Compound; Symmetry; System; expt.; Theory; Remark; Result
hexagonal MgMoN2; P6_3/mmc; at p = 8 GPa; -; HSE06@PBE; -; theoretical electronic band gap 1.42 eV
ilmenite-type magnesium metatitanate; -; at p = 5 GPa; -; PET-OMAD-S (machine-learned potential); -; "Voigt–Reuss–Hill shear modulus 92.37 GPa; Young's modulus (Voigt–Reuss–Hill average) 238.6 GPa; elastic tensor component C11 349.1 GPa; elastic tensor component C12 163.0 GPa; elastic tensor component C13 111.5 GPa; elastic tensor component C33 274.3 GPa"
CaBr2; Fm-3m; -; CaBr2 (Pnnm): volume = 32.74 Å³/atom (diffraction); PBE; -; average volume per atom 30.2 A^3/atom
fcc copper; -; -; longitudinal speed of sound = 4600 m/s (293 K), transverse speed of sound = 2.27 km/s (298 K), Debye temperature = 315 K (3-layer polytype, calorimetric, Debye curve matched to heat capacity at half of 3R); EAM (force field); -; "longitudinal wave velocity of the polycrystalline aggregate 4.741 km/s; polycrystalline transverse sound velocity 2.277 km/s; elastic-constant Debye temperature TD 334.7 K"
hcp magnesium metal; P6_3/mmc; -; band gap = 0 eV (a metal, no gap); PBEsol; -; theoretical electronic band gap 0.00 eV
zinc-blende ZnSe; -; +2.25% biaxial strain in (001), no Poisson relaxation; unstrained ZnSe (F-43m): electron mass = 0.13 m_e; PW91; -; conduction-band effective mass 0.08 mₑ
cubic MgCuSn; F-43m; -; -; PBEsol; without LO-TO splitting; highest phonon wavenumber at q = 0 (without LO–TO splitting) 230 cm⁻¹
sphalerite-type cadmium selenide; -; -; CdSe (P63mc): Poisson's ratio = 0.37, longitudinal speed of sound = 3.63 km/s, transverse speed of sound = 1.622 km/s (polycrystal, 295 K, ultrasonic pulse-echo), Debye temperature = 181 K; PBEsol; -; "elastic tensor component C44 22.42 GPa; isotropic Poisson ratio (VRH) 0.366; longitudinal wave velocity of the polycrystalline aggregate 3.591 km/s; polycrystalline transverse sound velocity 1.652 km/s; elastic-constant Debye temperature TD 182.0 K"